| compound | case | theory | calculated minimum vertical band gap [eV] | ΔE vs. the undeformed cell [meV/atom] | mean in-plane normal stress in the tension-positive convention [GPa] | observed |
|---|---|---|---|---|---|---|
| B1 cadmium oxide | (001) biaxial strain, ε = -0.8% | HSE06 hybrid DFT | 2.276 | 1.101 | -1.720 | unstrained CdO (Fm-3m): smallest direct gap = 2.28 eV (100 K, thermoreflectance) |